Computed values

LDA run on Lu2AsBi (R-3m, #166) finished: electronic density of states near the Fermi level (within about 0.2 eV) = 0.193 states/eV per atom, mean carrier speed at the Fermi energy = 6.953 10⁵ m/s
PW91 run on TaSi2 (Fm-3m, #225) finished: calculated energy band gap = 0.00 eV; vs measured: TaSi2 (P6422): band gap = 0 eV (a metal, no gap)
PBEsol run on Hg3CdS4 (P3m1, #156) finished: minimum optical phonon frequency ω_min at the Γ point (imaginary modes negative) = 23.01 cm⁻¹
PBE run on PtNiAsI (P3m1, #156) finished: a-axis length = 3.821 angstrom, lattice parameter c = 6.356 angstrom, theoretical density = 9.415 g cm⁻³, mean nearest-neighbor separation = 2.578 angstrom, shortest I–neighbor distance in the first coordination shell = 2.717 angstrom, longest I–neighbour distance in the first coordination sphere = 2.717 angstrom
r2SCAN run on MgKCsTe2 (P-4m2, #115) finished: volume = 41.9 Å^3/atom
PBEsol run on NbW2Mo2 (Fmm2), -1.5% biaxial strain in the (001) plane finished: longest W–neighbour distance in the first coordination sphere = 3.213 angstrom, relative change in the (001) interplanar spacing = 1.394 %
r2SCAN run on Ti2ZrN2O (I4mm, #107), under biaxial strain of +0.5% in the (100) plane finished: electronic density of states near the Fermi level (within about 0.2 eV) = 0.483 states/eV per atom, strain energy = 0.674 meV atom⁻¹, ⟨σ_∥⟩ (tension positive) = 1.987 GPa
PBEsol run on Co5Ir5Ru2 (P3m1, #156), under biaxial strain of +3% in the (10-10) plane finished: electronic density of states near the Fermi level (within about 0.4 eV) = 1.231 states/eV per atom, spin polarization P close to the Fermi level = -3.82 %, maximum atom-resolved spin moment = 1.793 Bohr magnetons, strain energy = 37.46 meV atom⁻¹, ⟨σ_∥⟩ (tension positive) = 14.84 GPa
PBEsol run on rutile-type MnF2, under biaxial strain of +2.4% in the (001) plane (remark: not the ground state) finished: maximum atom-resolved spin moment = 4.480 Bohr magnetons, strain energy = 4.744 meV atom⁻¹, ⟨σ_∥⟩ (tension positive) = 2.537 GPa; vs measured: unstrained MnF2 (rutile, P42/mnm): ordered moment = 5 μB (for Mn)
HSEsol run on TiSiO4 (P-421m), on the lattice of GeSiO4 finished: calculated energy band gap = 3.34 eV
RPBE run on In2CaP2 (P63/mmc, #194) finished: volume = 26.3 Å^3/atom; vs measured: volume = 24.39 Å³/atom (90 K, diffraction)
LDA+U run on MnNi3F8 (P2/m), -1.6% biaxial strain in the (001) plane finished: calculated energy band gap = 2.84 eV
SCAN run on AlIn2Sb3 (I-4m2, #119) finished: volume = 32.8 Å^3/atom
PBE run on paraelectric NbLiO3 (remark: doubtful: it includes the strain energy of another functional's geometry) finished: enthalpy of formation = -2.56 eV per atom; vs measured: NbLiO3 (R3c): formation enthalpy = -1338 kJ/mol
r2SCAN run on spinel CdY2S4, +1% (001) biaxial strain, out-of-plane dimension fixed finished: directional harmonic mean hole mass ⟨1/m_h*⟩⁻¹ = 0.680 m₀, strain energy = 2.309 meV atom⁻¹, ⟨σ_∥⟩ (tension positive) = 1.421 GPa
rev-vdW-DF2 run on AgAu3Pd (P3m1, #156), constrained to the PdAu3In lattice finished: electronic density of states near the Fermi level (within about 0.2 eV) = 0.332 states/eV per atom
PBEsol run on AlTlPAs (P3m1, #156), constrained to the InAlPAs lattice finished: modulus of rigidity (Hill average) = 28.70 GPa, Young's modulus (Voigt–Reuss–Hill average) = 75.95 GPa, elastic tensor component C11 = 111.2 GPa, elastic tensor component C12 = 54.72 GPa, elastic tensor component C13 = 43.69 GPa, elastic tensor component C33 = 138.4 GPa
PBEsol run on 4H-SiC (P63mc), +1.6% biaxial strain in the (11-20) plane finished: volume = 10.7 Å^3/atom; vs measured: unstrained SiC (R3m): volume = 10.34 Å³/atom (diffraction)
PBE+U run on Hf2SrBaO6 (I-42m, #121) finished: calculated energy band gap = 3.92 eV
rev-vdW-DF2 run on Mo2SSe3 (P3m1, #156), under biaxial strain of +2% in the (0001) plane finished: strain energy = 10.35 meV atom⁻¹, ⟨σ_∥⟩ (tension positive) = 4.211 GPa
vdW-DF-cx run on Al2GaN2Sb (P21, #4) finished: calculated energy band gap = 0.71 eV
PBEsol run on Zn2HgS2Se (P3m1, #156) finished: a-axis length = 3.969 angstrom, lattice parameter c = 9.804 angstrom, theoretical density = 5.892 g cm⁻³, mean nearest-neighbor separation = 2.388 angstrom
WC run on AlCo (Pm-3m, #221), constrained to the RuAl lattice finished: electronic density of states near the Fermi level (within about 0.2 eV) = 0.563 states/eV per atom, mean carrier speed at the Fermi energy = 2.461 10⁵ m/s, maximum atom-resolved spin moment = 0.000 Bohr magnetons
HSE06 run on Ga3AlAs4 (P-43m, #215), constrained to the AlIn3As4 lattice finished: calculated energy band gap = 0.52 eV; vs measured: Ga0.75Al0.25As (alloy, F-43m): band gap = 1.81 eV (film, 300 K, direct, reflectivity)